DFT results

BaGd$_{2}$ZnO$_{5}$ in Pnma, orthorhombic by r2SCANh → unit cell dimension a 12.455 Å, b 5.759 Å, cell length c 7.145 Å [experimental value: a = 12.494, b = 5.774, c = 7.157 Å (powder X-ray Rietveld refinement, on the paper's own axes)]
Zr2Co in I4/mcm by DFT-PBEsol → unit cell dimension a 6.260 Å, cell length c 5.402 Å [experimental value: a = 6.367, c = 5.513 Å (CuAl2 type)]
gahnite (ZnAl$_{2}$O$_{4}$) by PBE0 → unit cell dimension a 8.079 Å [experimental value: a = 8.12 Å (gahnite, spinel)]
B2 TiRu in Pm-3m, cubic by r2SCAN+D4 → unit cell dimension a 3.061 Å [experimental value: a = 3.06 Å]
LaNiC$_{2}$ in Amm2, orthorhombic by revPBE+D3 → unit cell dimension a 3.928 Å, b 4.538 Å, cell length c 6.080 Å [experimental value: a = 3.96, b = 4.564, c = 6.203 Å (orthorhombic Amm2, powder XRD, on the paper's own axes)]
CdSiP$_{2}$ in I-42d, tetragonal by r2SCANh → unit cell dimension a 5.686 Å, cell length c 10.465 Å [experimental value: a = 5.678, c = 10.431 Å (chalcopyrite, 298 K)]
AgI in F-43m by HSEsol → unit cell dimension a 6.495 Å [experimental value: a = 6.502 Å (sphalerite)]
C15 MgCu$_{2}$ by r2SCANh → unit cell dimension a 6.985 Å [experimental value: a = 7.08 Å (C15)]
NdB$_{6}$ in Pm-3m, cubic by RPBE → unit cell dimension a 4.162 Å [experimental value: a = 4.11 Å (CaB6 type (D21))]
tetragonal Ni$_{3}$P by B3LYP → unit cell dimension a 8.994 Å, cell length c 4.382 Å [experimental value: a = 8.95, c = 4.386 Å (powder, X-ray diffraction)]
GdB$_{6}$ in Pm-3m, cubic by PBE0 → unit cell dimension a 4.092 Å [experimental value: a = 4.109 Å (CaB6 type, single crystal, X-ray diffraction)]
Cr$_{23}$C$_{6}$ in Fm-3m, cubic by r2SCAN+D3 → unit cell dimension a 10.580 Å [experimental value: a = 10.655 Å (complex fcc, D8_4 type)]
Li$_{3}$NiCoMnO$_{6}$ in C2, monoclinic by DFT (LDA) → unit cell dimension a 4.853 Å, b 8.447 Å, cell length c 4.884 Å, unit cell parameter beta 109.43 °
Eu$_{9}$MgB$_{20}$O$_{41}$S$_{2}$ in P6$_{3}$/m, hexagonal by RPBE (remark: it relaxed far from the starting structure) → unit cell dimension a 8.446 Å, cell length c 25.544 Å
SmScO$_{3}$ in Pnma, orthorhombic by BEEF-vdW → unit cell dimension a 5.822 Å, b 8.053 Å, cell length c 5.564 Å [experimental value: a = 5.762, b = 7.967, c = 5.534 Å (diffraction, on the paper's own axes)]
vulcanite CuTe by OFR2 → unit cell dimension a 3.304 Å, b 3.925 Å, cell length c 7.093 Å [experimental value: a = 3.1, b = 4.02, c = 6.86 Å (diffraction, on the paper's own axes)]
tetragonal Pb$_{3}$O$_{4}$ by BLYP → unit cell dimension a 9.240 Å, cell length c 6.893 Å [experimental value: a = 8.815, c = 6.565 Å (minium, 298 K, X-ray diffraction)]
PtHg in P4/mmm by DFT-r2SCAN → unit cell dimension a 3.002 Å, cell length c 3.906 Å [experimental value: a = 2.971, c = 3.825 Å (diffraction)]
rhombohedral AgTaO$_{3}$ in R3c, rhombohedral by SCAN → unit cell dimension a 5.507 Å, cell length c 13.744 Å [experimental value: a = 5.528, c = 13.716 Å (diffraction)]
KNb$_{3}$O$_{8}$ in Cmcm, orthorhombic by DFT-r2SCAN → unit cell dimension a 3.797 Å, b 21.356 Å, cell length c 8.956 Å [experimental value: a = 3.799, b = 21.16, c = 8.903 Å (diffraction, on the paper's own axes)]
Pb$_{2}$MnO$_{4}$ in P-42$_{1}$c, tetragonal by AM05 → unit cell dimension a 12.852 Å, cell length c 5.132 Å [experimental value: a = 12.773, c = 5.142 Å (diffraction)]
NiSO$_{4}$ in Cmcm, orthorhombic by RPBE → unit cell dimension a 5.262 Å, b 8.092 Å, cell length c 6.603 Å [experimental value: a = 5.155, b = 7.842, c = 6.338 Å (diffraction, on the paper's own axes)]
jeppeite (K$_{2}$Ti$_{6}$O$_{13}$) in C2/m, monoclinic by rVV10 → unit cell dimension a 15.719 Å, b 3.815 Å, cell length c 9.254 Å, unit cell parameter beta 99.77 °
nichromite (NiCr$_{2}$O$_{4}$) by rVV10 → unit cell dimension a 8.359 Å [experimental value: a = 8.328 Å (spinel, quenched from 1300 C)]